Simulation summary

## Bi2SiS5 [P212121]
r2SCAN+rVV10 results
computed smallest valence-to-conduction band separation at the same k-point: 2.09 eV

## CuGaMo2O8 [P2/c]
r2SCAN meta-GGA results
computed smallest valence-to-conduction band separation at the same k-point: 0.87 eV

## Zn₂Ga₃MoO₈ [No. 95]
HSE06 hybrid DFT results
computed smallest valence-to-conduction band separation at the same k-point: 2.15 eV

## ramsdellite manganese dioxide
r2SCAN meta-GGA results
computed smallest valence-to-conduction band separation at the same k-point: 1.42 eV
measured: MnO2 (P42/mnm): band gap = 0.26 eV (powder)